Computed values

crystal	symmetry	case	method	result	measured
IrSi4O10	#130	with the lattice vectors of CoSi4O10	LDA+U	net spin moment 0.20 μ_B/atom	-
MnRuRhGa	#160	under 12 GPa pressure	r2SCAN meta-GGA	density of electronic states g(E) within roughly 0.4 eV on either side of the Fermi level 0.488 states/eV per atom; largest single-site spin moment (m_max) 3.495 Bohr magnetons	-
Au6In2SnSb	#187	-	SCAN	density of electronic states g(E) within roughly 0.2 eV on either side of the Fermi level 0.452 states/eV per atom	-
MnB4	#58	-	DFT (PBEsol)	density of electronic states g(E) within roughly 0.2 eV on either side of the Fermi level 0.186 states/eV per atom; spin polarization near the Fermi level -17.57 %; largest single-site spin moment (m_max) 0.550 Bohr magnetons	-
A15 Nb	-	-	HSE06 hybrid DFT	V/N 18.4 Å^3/atom	Nb (Im-3m): volume 18.07 Å³/atom (diffraction)
Sc2GaAlN4	#82	uniaxial ε_[110] = +3%, ε⊥ = 0	r²SCAN-L	computed E_gap 2.92 eV	-
C6H8N2O2Se	#14	-	rVV10	lowest optical phonon frequency at Γ (imaginary shown as negative) 34.77 cm-1	-
Ti3GaC	Pm-3m	+3% biaxial strain in the (001) plane, other dimensions held	PET-OMat-S (machine-learned potential)	strain-induced change in total energy 27.62 meV/atom; mean in-plane stress (negative in compression) 9.564 GPa	-
AgAlZrSe4	#82	-	HSE06 hybrid DFT	computed E_gap 2.44 eV	-
Sr3Au2Sn3Pb	#2	P1 site ordering, fraction of unlike pairs = 0%	HSEsol	computed E_gap 0.00 eV	-
Nb2CoNi2Si4	P3m1	-	PET-OMat-S (machine-learned potential)	C44 64.71 GPa; ν_VRH 0.352; isotropic aggregate VP 6.121 km/s; vt (polycrystal) 2.929 km/s; Debye temperature ΘD from the average sound velocity 400.1 K	-
β-TeO2	-	under 2 GPa pressure	r²SCAN+D3(BJ)	hole effective mass (harmonic mean over directions) 0.789 m_e	-